Computed values

Task: estimate the G0W0+BSE result for tetragonal HfAl$_{2}$BaO$_{6}$ (space group P4/mmm).
Answer: refractive index at 589 nm with excitons 2.200

Task: estimate the HSE06 result for tetragonal MgEu$_{4}$Sr (space group P4/mmm) (remark: without LO-TO splitting).
Answer: highest zone-center phonon frequency 163 cm⁻¹

Q: What does PBEsol give for tetragonal HgMgSr$_{2}$As$_{4}$ (space group I$\bar{4}$m2)?
A: The volume is 23.9 Å³ per atom.

Task: estimate the PBEsol result for SnGe (space group Amm2).
Answer: formation energy 0.11 eV per atom

Q: What does PBEsol give for RhCo7 (space group P-6m2) (-2.4% biaxial strain in the (11-20) plane)?
A: The net magnetic moment is 1.48 μB per atom.

Q: What does r2SCAN give for cubic SnCo$_{2}$Mn (space group Fm$\bar{3}$m)?
A: The formation energy is -0.17 eV per atom.
Experimentally, it has a formation enthalpy of -62.41 kJ/mol, or -0.1617 eV/atom (powder, 298 K, high-temperature direct synthesis calorimetry).

Q: What does PBEsol give for trigonal AuAgCe$_{2}$Si$_{2}$ (space group P3m1) (-3% uniaxial deformation along [1$\bar{1}$00])?
A: The net magnetic moment is 0.31 μB per atom.

Q: What does r2SCAN give for orthorhombic platinum digermanide (space group Pnnm)?
A: The volume is 17.7 Å³ per atom.
In experiments on it, the volume is 17.39 Å³/atom (diffraction).

Q: What does r2SCAN give for LiSr2AgP2 (space group P-6m2)?
A: The hole mass (harmonic mean over directions) is 0.169 m_e, the shear modulus (Hill average) is 39.42 GPa, the Young's modulus (Hill average) is 95.46 GPa, the elastic constant C11 is 126.2 GPa and the elastic constant C12 is 35.14 GPa.

Q: What does LDA give for hexagonal iron monosilicide (space group P6$_{3}$/mmc) (hexagonal wurtzite as starting point) (remark: doubtful)?
A: The energy relative to the P213 structure is 933.3 meV/atom.

Q: What does PET-OMat-S+D3(BJ) (machine-learned potential) give for fcc argon (+0.8% equibiaxial strain in (111))?
A: The volume is 39.4 Å³ per atom.

Q: What does HSE06 give for KGaTe2 (space group I-42d) (on the lattice of AgGaTe2)?
A: The calculated smallest direct gap is 2.872 eV.

Q: What does HSE06 give for tetragonal Mg$_{2}$TeSO$_{8}$ (space group P$\bar{4}$m2)?
A: The volume is 22.6 Å³ per atom.

Task: estimate the HSE06 result for BaMgAg2V2O8 (space group P-3) (-0.8% uniaxial strain along [0001]).
Answer: lattice constant a 5.531 Å, lattice constant c 7.205 Å, density 5.284 g/cm³, mean distance to the nearest neighbour 1.904 Å, shortest distance from Ag to its first shell of neighbours 2.366 Å and longest distance from Ag to its first shell of neighbours 2.419 Å

Task: estimate the PBEsol result for orthorhombic Cr$_{5}$Nb (space group Cmmm).
Answer: volume 12.2 Å³ per atom

Q: What does r2SCAN+D3(BJ) give for tetragonal CH$_{4}$N$_{2}$Te (space group P4/nmm)?
A: The bulk modulus is 20 GPa.